First-principles data

C2 Hf3 N2 Zr3 [R3], 1 + 1 superlattice / MS2 / DOS within ~0.4 eV of EF: 0.562 states/eV per atom
As1 Co1 Ni1 P1 [P3m1], 1 + 1 superlattice / DFT-PBE / DOS within ~0.4 eV of EF: 0.635 states/eV per atom / maximum zone-centre vibrational frequency of the computational cell: 302.5 cm⁻¹
Ba4 Bi1 Sb1 [I4mm], 1 + 1 superlattice / WC / DOS within ~0.4 eV of EF: 0.684 states/eV per atom / polycrystalline shear modulus in the Voigt-Reuss-Hill approximation: 16.23 GPa / isotropic Young's modulus in the Voigt–Reuss–Hill (VRH) scheme: 40.95 GPa / maximum zone-centre vibrational frequency of the computational cell: 104.4 cm⁻¹ / νH: 0.261 / polycrystalline longitudinal sound velocity: 2.932 km/s
RuIr [P4/mmm], 3 + 3 superlattice / DFT-PBE / DOS within ~0.4 eV of EF: 1.006 states/eV per atom / directionally averaged bare plasma frequency: 8.660 eV / intraband plasma frequency ωp (E ∥ ab): 9.041 eV / unscreened plasma frequency along c: 7.841 eV / (ρλ)_avg over directions: 4.459 10⁻¹⁶ Ω m² / basal-plane ρλ: 4.088 10⁻¹⁶ Ω m²
A15 Mo3Ir / DFT-PBE / DOS within ~0.4 eV of EF: 1.082 states/eV per atom
Co1 Cu2 Ni2 Rh1 [P3m1], 2 + 2 superlattice / DFT (LDA) / DOS within ~0.4 eV of EF: 1.186 states/eV per atom / spin polarisation near the Fermi level: -39.54 % / maximum site-projected spin moment: 1.582 μ_B
Ge2 Ni1 Pt1 [Pmc2_1] / DFT-PBEsol / DOS within ~0.4 eV of EF: 0.323 states/eV per atom
HfZr2MoC2N2 [Pm], 2 + 2 superlattice / DFT-PBEsol / DOS within ~0.4 eV of EF: 0.423 states/eV per atom
Ge1 Hf1 Si1 [F222] / revPBE / DOS within ~0.4 eV of EF: 0.332 states/eV per atom
Pd1 Pt1 Si2 [P2_1/m], 1 + 1 superlattice / DFT-PBE / DOS within ~0.4 eV of EF: 0.246 states/eV per atom
Cu / DFT-PBEsol / DOS within ~0.4 eV of EF: 0.295 states/eV per atom / directionally averaged bare plasma frequency: 9.120 eV / (ρλ)_avg over directions: 6.534 10⁻¹⁶ Ω m² [lab value: plasma energy = 8.88 eV (Drude fit to measured dielectric function)]
In [I4/mmm] / DFT (LDA) / DOS within ~0.4 eV of EF: 0.478 states/eV per atom / directionally averaged bare plasma frequency: 9.894 eV / intraband plasma frequency ωp (E ∥ ab): 9.951 eV / unscreened plasma frequency along c: 9.778 eV / (ρλ)_avg over directions: 7.580 10⁻¹⁶ Ω m² / basal-plane ρλ: 7.449 10⁻¹⁶ Ω m² [lab value: plasma energy = 10.9 eV (unrestricted Drude plus two-Lorentz fit)]